Calculated properties

According to DFT-LDA, neutral P(As) (site 3 of 4) in monoclinic Ga5AlP2As4 (#6) (24-atom cell, chemical potentials of the pure elements) (remark: doubtful: it includes the strain energy of another functional's geometry) has an E_f of -0.16 eV. According to r2SCAN+D3(BJ), a two-dimensional (2D) nanosheet of 2H-LaBr2 (1 ML) has a D(E) averaged from about 0.2 eV below to about 0.2 eV above EF of 1.465 states/eV per atom. At the PET-OMAD-S+D3(BJ) (machine-learned potential) level, AgCuS (Cmcm) shows an average volume per atom of 16.1 A^3/atom. Measurements on it find a volume of 18.00 Å³/atom (diffraction). At the DFT (PBE) level, the (001) surface of wolframite-type ScTaO4 (d_slab = 10.2 Å) shows an E_vac − E_CBM of 3.33 eV. At the MACE-MPA-0 (machine-learned potential) level, Co(Li) in monoclinic LiSrSbS3 (#14) (1 out of 4) shows a substitution energy E_sub of 2.76 eV. According to PBE+D3(BJ), neutral Te(Ti) in monoclinic ZrTi2SnTe8 (#10) (24-atom cell, chemical potentials of the pure elements) has an E_f of 2.52 eV. At the DFT (PBE) level, the (10-10) surface of hexagonal Re2N (#194) (d_slab = 5.0 Å) shows a WF of 4.90 eV. According to AM05, the (001) surface of CoPt (Pmma) (9.1 Å film) has a WF of 5.30 eV. According to PBE0@PBE, the (0001) surface of corundum-type Ga2O3 (d_slab = 9.0 Å) has an E_vac − E_CBM of 3.25 eV. In the lab, Ga2O3 (β) shows an electron affinity of 4 eV (bulk). At the EAM (force field) level, the (010) surface of orthorhombic Fe3Co2 (#69) (d_slab = 6.0 Å) shows a surface energy σ of 1.71 J/m^2. According to PBE+D4, the (110) surface of cubic AlN (#225) (d_slab = 5.7 Å) (remark: doubtful: it includes the strain energy of another functional's geometry) has a surface energy σ of 3.61 J/m^2. According to PW91, orthorhombic TaW (#65) has a computed E_gap of 0.00 eV. At the HSE06 hybrid DFT level, a (110) film of AlAs (about 14 Å thick) shows a computed smallest direct gap of 2.084 eV. According to r2SCAN meta-GGA, the (11-20) surface of rhombohedral WSiC2 (#160) (d_slab = 7.8 Å) has a WF of 4.61 eV. At the DFT (PBEsol) level, the (110) surface of beta-PdCu (d_slab = 14.7 Å) shows an average nearest-neighbour interatomic distance of 2.554 Å, an extent of the slab's atomic coordinates along the surface normal of 12.53 Å and a shortest interatomic contact of 2.539 Å. According to PET-MAD-S 1.6 (machine-learned potential), tetragonal ScAlN2 (#123) has a shear modulus (VRH average) of 186.2 GPa, a modulus of elasticity (Hill average) of 434.0 GPa, a ΔE_mix vs. Fm-3m ScN and Fm-3m AlN of 188.0 meV per atom, a νH of 0.165, an aggregate compressional wave velocity VP of 10.55 km/s and a speed of sound (shear waves, polycrystal) of 6.684 km/s.